First-principles data

Within DFT-LDA, GeN$_{4}$Si$_{2}$ [R3m] is found to have a calculated minimum direct band gap of 2.625 eV.
half-Heusler LiZnAs [F-43m] was studied in HSE06@PBE, where its calculated minimum direct band gap equals 1.554 eV. In the lab, LiZnAs (F-43m) shows a band gap of 1.51 eV (300 K, optical absorption edge).